Crystal & Space group & System & Theory & Result & experiment \\
\hline
YAl2GaN4 & Cmmm & +3% biaxial strain in the (010) plane & PET-OMAD-S (machine-learned potential) & volume 10.5 A^3/atom & - \\
GaB2N2Sb & P3m1 & - & LAK & DOS near EF (about ±0.2 eV) 0.132 states/eV per atom & - \\
ordered Ba0.5Sr0.5TiO3 & P4/mmm & - & HSE06 & calculated Eg (direct) 3.345 eV & Ba0.5Sr0.5TiO3 (alloy, Pm-3m): smallest direct gap 3.96 eV (film, optical transmittance) \\
Ti3W3Al2C4 & P-3m1 & - & PW91 & ΔHf -0.53 eV/atom & - \\
α-lithium aluminate & R-3m & +0.8% uniaxial strain along [1-100] & HSE06@PBE & calculated Eg (direct) 7.968 eV & - \\
51R-silicon carbide & R3m & +0.75% uniaxial strain along [0001] & PBEsol & elastic strain energy 0.957 meV/atom; uniaxial stress (tension positive) 3.952 GPa & - \\
ZrHf2SiO8 & Pm & - & r2SCAN & conduction-band effective mass 0.75 m₀ & - \\
tungsten mononitride (WN) & P63mc & - & PBEsol & DOS near EF (about ±0.2 eV) 0.690 states/eV per atom; avg. Fermi velocity vF 3.607 10⁵ m/s & - \\
ordered Zr0.5Ti0.5N & P4/mmm & - & PET-OMat-S (machine-learned potential) & structural energy difference relative to the C2/m form 22.11 meV/atom & - \\
TaMoS4 & Pm & -2.4% biaxial strain in the (001) plane & PBE+D3(BJ) & longest center-to-vertex distance in the Mo coordination polyhedron 2.409 Å; strain along the (001) plane normal 0.830 % & - \\
MgZnO2 & P4/mmm & +1.5% biaxial strain in the (001) plane & GW (G0W0 from PBE) & calculated Eg (direct) 4.271 eV & MgZnO2 (alloy, P63mc): band gap 4.5 eV (film) \\
PbCdSeTe & R3m & -0.8% uniaxial strain along [0001] & LDA & volume 26.7 A^3/atom & - \\
ordered WTiSi1.5Ge0.5 & Pmm2 & +2% biaxial strain in the (010) plane, other dimensions held & PBE & DOS near EF (about ±0.2 eV) 0.438 states/eV per atom & - \\
CoAuIn3 & P3m1 & - & LDA & volume 18.7 A^3/atom & - \\
SnSi5 & P21/m & -2% biaxial strain in the (001) plane & r2SCAN+rVV10 & elastic strain energy 10.42 meV/atom; mean in-plane stress σ∥ (positive = tensile) -3.835 GPa & - \\
chalcopyrite magnesium silicon phosphide & - & - & mBJ & conduction-band effective mass 0.39 m₀ & - \\